{"formula": "Ba4Zr3O10", "sg": "I4/mmm, #139", "xc": "DFT (r2SCAN)", "remark": "without LO-TO splitting", "top zone-centre optical mode [1/cm]": 697}
{"formula": "TiHf3B4", "sg": "Pmm2, #25", "xc": "PET-OMAD-S (machine-learned potential)", "remark": "without LO-TO splitting", "top zone-centre optical mode [1/cm]": 671}
{"formula": "molybdenum diarsenide", "sg": "P63/mmc, #194", "case": "fixed CrAs2 cell", "xc": "DFT (r2SCAN)", "remark": "without LO-TO splitting", "top zone-centre optical mode [1/cm]": 431}
{"formula": "Pd2GeO6", "sg": "C2/m, #12", "xc": "r²SCAN+rVV10", "remark": "without LO-TO splitting", "top zone-centre optical mode [1/cm]": 625}
{"formula": "Mg2Nb2Zr", "sg": "I4/mmm", "xc": "PET-OMAD-S (machine-learned potential)", "remark": "without LO-TO splitting", "top zone-centre optical mode [1/cm]": 239}
{"formula": "BaCaF2", "sg": "R-3m", "xc": "DFT (PBEsol)", "remark": "without LO-TO splitting", "top zone-centre optical mode [1/cm]": 313}
{"formula": "LiAgHgSiSe3Te", "sg": "P1, #1", "xc": "MACE-MPA-0 (machine-learned potential)", "remark": "without LO-TO splitting", "top zone-centre optical mode [1/cm]": 363}
{"formula": "InSnSb", "sg": "F-43m, #216", "case": "fixed AgSnSb cell", "xc": "PBEsol+D3", "remark": "without LO-TO splitting", "top zone-centre optical mode [1/cm]": 155}
{"formula": "BaMg2Sb2", "sg": "P-3m1", "xc": "DFT (PBEsol)", "remark": "without LO-TO splitting", "top zone-centre optical mode [1/cm]": 237}
{"formula": "Rb3YCl6", "sg": "R-3, #148", "case": "fixed Rb3YBr6 cell", "xc": "DFT (LDA)", "remark": "without LO-TO splitting", "top zone-centre optical mode [1/cm]": 252}
{"formula": "GaAl3N3P", "sg": "Amm2, #38", "xc": "DFT (PBEsol)", "remark": "without LO-TO splitting", "top zone-centre optical mode [1/cm]": 595}
{"formula": "MnCoNiZn", "sg": "F-43m, #216", "xc": "hybrid DFT (HSE06)", "remark": "doubtful; without LO-TO splitting", "top zone-centre optical mode [1/cm]": 245}
{"formula": "AlBP2", "sg": "P-4m2, #115", "case": "under biaxial strain of +0.5% in the (001) plane", "xc": "DFT (PBEsol)", "remark": "without LO-TO splitting", "top zone-centre optical mode [1/cm]": 662}
{"formula": "RhNiCuIn", "sg": "F-43m", "xc": "hybrid DFT (HSE06)", "remark": "without LO-TO splitting", "top zone-centre optical mode [1/cm]": 219}
{"formula": "CsRbLiInH6", "sg": "P3m1, #156", "xc": "DFT (r2SCAN)", "remark": "without LO-TO splitting", "top zone-centre optical mode [1/cm]": 1374}
{"formula": "wurtzite GaAs", "sg": "P63mc", "case": "+1.5% biaxial strain in the (11-20) plane", "xc": "Tersoff (force field)", "remark": "without LO-TO splitting", "top zone-centre optical mode [1/cm]": 341, "measured": "GaAs (P63mc): highest zone-centre phonon = 267 cm⁻¹ (nanostructure, Raman scattering at room temperature)"}
{"formula": "YGeTe3", "sg": "P-31m, #162", "case": "fixed ScGeTe3 cell", "xc": "rVV10", "remark": "without LO-TO splitting", "top zone-centre optical mode [1/cm]": 272}
{"formula": "As4O7", "sg": "P-1, #2", "xc": "MACE-MPA-0+D3(BJ) (machine-learned potential)", "remark": "without LO-TO splitting", "top zone-centre optical mode [1/cm]": 758}
{"formula": "Na4H2O2BrCl", "sg": "Pm", "xc": "CAM-B3LYP", "remark": "without LO-TO splitting", "top zone-centre optical mode [1/cm]": 3829}
{"formula": "Ca2CuSi", "sg": "Amm2, #38", "xc": "DFT (PBEsol)", "remark": "without LO-TO splitting", "top zone-centre optical mode [1/cm]": 343}
{"formula": "pyrite-type magnesium peroxide", "xc": "GAM", "remark": "without LO-TO splitting", "top zone-centre optical mode [1/cm]": 855}
{"formula": "thallium(I) iodate", "sg": "R3m, #160", "xc": "DFT (PBEsol)", "remark": "without LO-TO splitting", "top zone-centre optical mode [1/cm]": 695}
{"formula": "BaCuSb", "sg": "P-6m2", "xc": "vdW-DF2", "remark": "without LO-TO splitting", "top zone-centre optical mode [1/cm]": 134}
{"formula": "Cs2PbCl2At2", "sg": "I4/mmm, #139", "case": "under an applied pressure of 6 GPa", "xc": "BEEF-vdW", "remark": "without LO-TO splitting", "top zone-centre optical mode [1/cm]": 227}